Simulation summary

r2SCAN+rVV10 shifted to the HSE06 gap run on tetragonal Fr3RbS2 (space group P-4m2, No. 115) finished: calculated blueshift of the absorption onset from the bandgap = 0.75 eV, absorption threshold for vertical transitions at α = 10 μm⁻¹ = 3.55 eV, α at 589 nm (direct transitions only) = 0.00 per μm, ideal solar conversion efficiency of a 0.5 micron thick PV cell without phonon-assisted absorption = 3.3 %
r²SCAN run on orthorhombic Y2FeRh4B4 (space group Fmmm, No. 69) finished: bulk modulus K = 198 GPa
r2SCAN+rVV10 run on tetragonal BaRu2Sb2 (space group I4/mmm, No. 139) finished: bulk modulus K = 67 GPa
r2SCAN+U shifted to the HSE06 gap run on Ag5CoF8 (space group I-4) finished: static refractive index n(0) = 2.16, ε∞ = 4.65, optical anisotropy Δn in the long-wavelength limit = 0.345, birefringence value (Δn) at λ = 589 nm = 0.253, absorption threshold for vertical transitions at α = 1 μm⁻¹ = 1.45 eV, calculated blueshift of the absorption onset from the bandgap = 0.01 eV
r²SCAN run on trigonal MgCdMnTe3 (space group P3m1, No. 156) finished: average manganese spin moment with its induced spin polarisation included = 4.91 μ_B
r²SCAN run on rhombohedral Fe6Si (space group R-3m, No. 166) finished: interband imaginary permittivity ε″ at 3 eV = 14, interband imaginary permittivity ε″ at 5 eV = 6.3
r²SCAN run on cubic In2Sn2O7 (space group Fd-3m, No. 227) finished: number of 5s electrons per indium atom in filled states = 0.6, occupied In 5s band center relative to the valence band maximum = -4.99 eV, number of 5p electrons per indium atom in filled states = 0.7, occupied In 5p band center relative to the valence band maximum = -3.27 eV, number of 5s electrons per tin atom in filled states = 0.6, occupied Sn 5s band center relative to the valence band maximum = -6.50 eV
r²SCAN run on Mg3CuSn (space group Pmma) finished: E_form = -0.03 eV/atom
r²SCAN run on orthorhombic CaAg2TeSe4 (space group Imma, No. 74) finished: DOS(EF) (with SOC) = 0.17 per eV per atom
r²SCAN run on monoclinic Y6BiSe3S2 (space group C2/m, No. 12) finished: magnitude of the S quadrupole coupling constant = 1.62 MHz, frequency of the uppermost S NQR line = 0.808 MHz
r²SCAN run on ScMgHfAg (space group P4mm) finished: E_form = -0.09 eV/atom
r2SCAN shifted to the HSE06 gap run on Ba2Sr(AsO4)2 (space group R-3m) finished: absorption threshold for vertical transitions at α = 1 μm⁻¹ = 6.61 eV, calculated blueshift of the absorption onset from the bandgap = 0.35 eV, absorption threshold for vertical transitions at α = 10 μm⁻¹ = 7.15 eV, α at 589 nm (direct transitions only) = 0.00 per μm, ideal solar conversion efficiency of a 0.5 micron thick PV cell without phonon-assisted absorption = 0.0 %
r²SCAN run on hexagonal TbNb6Sn6 (space group P6/mmm, No. 191) finished: average Bader volume per Tb atom = 18.2 Å^3, average Bader volume per Nb atom = 17.5 Å^3, average Bader volume per Sn atom = 25.8 Å^3
r²SCAN run on tetragonal Ba2Ag4GaSn3 (space group P-4m2, No. 115) finished: C_abs/V of a small sphere in water (400–700 nm) = 27 μm²/μm³, C_abs/V of a small sphere in water (700–1350 nm) = 6.3 μm²/μm³
r²SCAN run on tetragonal LaNiRhSbP (space group P4/nmm, No. 129) finished: interband imaginary permittivity ε″ at 3 eV = 11, interband imaginary permittivity ε″ at 5 eV = 9.4
r²SCAN run on hexagonal ZnGaAl2 (space group P63/mmc, No. 194) finished: number of 3d electrons per zinc atom in filled states = 9.9, centre of gravity of the occupied Zn 3d states with respect to the Fermi energy = -8.01 eV, number of 4s electrons per gallium atom in filled states = 1.1, centre of gravity of the occupied Ga 4s states with respect to the Fermi energy = -5.71 eV, number of 4p electrons per gallium atom in filled states = 2.0, centre of gravity of the occupied Ga 4p states with respect to the Fermi energy = -4.67 eV
r²SCAN run on tetragonal Mo4Mn (space group I4/m, No. 87) finished: nearest-neighbour spacing d(Mo–Mo) = 2.65 Å, NN Mo–Mn separation = 2.74 Å
r²SCAN run on tetragonal FeNiPt6 (space group P4/mmm, No. 123) finished: reflectivity (450 nm) = 70 %, reflectivity (550 nm) = 71 %, reflectivity (633 nm) = 69 %, reflectivity (650 nm) = 69 %
r²SCAN run on trigonal MgPd2CuGa2 (space group P-3m1, No. 164) finished: bulk modulus K = 90 GPa
r²SCAN run on monoclinic KLiPbO3 (space group P21/m, No. 11) finished: electric field gradient (EFG) Vzz at potassium nuclei = -2.26 ×10²¹ V/m², EFG asymmetry (K) = 0.31, magnitude of the K quadrupole coupling constant = 3.30 MHz, frequency of the uppermost K NQR line = 1.68 MHz, electric field gradient (EFG) Vzz at lithium nuclei = -0.084 ×10²¹ V/m², EFG asymmetry (Li) = 0.23
r²SCAN run on Ca3MgAg (space group P21/m) finished: Ca-3d N(EF) per eV per Ca atom = 0.65, Ag-4d N(EF) per eV per Ag atom = 0.022
r2SCAN+rVV10 run on C6H18Cl4P2W (space group P21/c) finished: atomic volume = 11.5 Å^3/atom [measured: volume 11.71 Å³/atom (100 K, diffraction)]
r²SCAN run on orthorhombic Ca3Hg (space group Pnma, No. 62) finished: net magnetic moment μ = 0.01 Bohr magnetons per atom
r2SCAN+rVV10 run on rhombohedral Tl3UPu3Te8 (space group R-3m, No. 166) finished: calculated band gap Eg = 0.00 eV
r²SCAN run on monoclinic Sr3InGa (space group C2/m, No. 12) finished: average Bader volume per Sr atom = 26.9 Å^3, average Bader volume per In atom = 61.5 Å^3, average Bader volume per Ga atom = 45.1 Å^3
r2SCAN+rVV10 run on monoclinic C6H8Br2Cl4N4Pd (space group C2/c, No. 15) finished: E_form = -0.27 eV/atom
r²SCAN run on orthorhombic ZrIrCu (space group Cmcm, No. 63) finished: interband imaginary permittivity ε″ at 0.5 eV = 85, interband imaginary permittivity ε″ at 0.75 eV = 47, interband imaginary permittivity ε″ at 1 eV = 29, interband imaginary permittivity ε″ at 1.25 eV = 21, interband imaginary permittivity ε″ at 1.5 eV = 23, interband imaginary permittivity ε″ at 2 eV = 20
r²SCAN run on monoclinic Na14Al4O13 (space group P21/c, No. 14) finished: number of 3p electrons per aluminum atom in filled states = 0.8, occupied Al 3p band center relative to the valence band maximum = -2.47 eV, number of 2p electrons per oxygen atom in filled states = 5.3, occupied O 2p band center relative to the valence band maximum = -1.39 eV
r²SCAN run on pyrochlore Y2Hf2O7 (space group Fd-3m) finished: electron effective mass for density of states calculations = 0.69 mₑ, Nc at 300 K = 1.4e+19 cm^-3, energy separation to the next conduction band = 1.59 eV, hole effective mass = 1.4 mₑ, density-of-states mass md* for holes = 4.0 mₑ, effective density of states in the valence band at 300 K = 2e+20 cm^-3
r²SCAN run on orthorhombic YCu5In7 (space group Imm2, No. 44) finished: NN Cu–In separation = 2.67 Å, nearest-neighbour spacing d(Cu–Cu) = 2.69 Å, NN Y–In separation = 3.13 Å
r²SCAN run on tetragonal BaIn4Ga3 (space group P4/mmm, No. 123) finished: hyperbolic window width = 0.00 eV, average imaginary part of the interband relative permittivity (800–2500 nm) = 41
r2SCAN+U+rVV10 run on TlCdCo2Cl8 (space group P-1) finished: ΔE_hull = 129 meV atom⁻¹, theoretical density = 4.00 g/cm³, formation enthalpy with spin-orbit coupling = -0.969 eV/atom